Simulation summary

## KNaI2 [No. 166], (0001) in-plane biaxial strain of +1.5%
GW (G₀W₀@PBE) results
computed min. direct gap: 5.833 eV

## α-silicon nitride, uniaxial [11-20] strain of -0.8%
HSE06@PBE results
computed min. direct gap: 6.196 eV
experimental value: unstrained Si3N4 (P31c): optical gap 5.6 eV (powder, diffuse reflectance edge)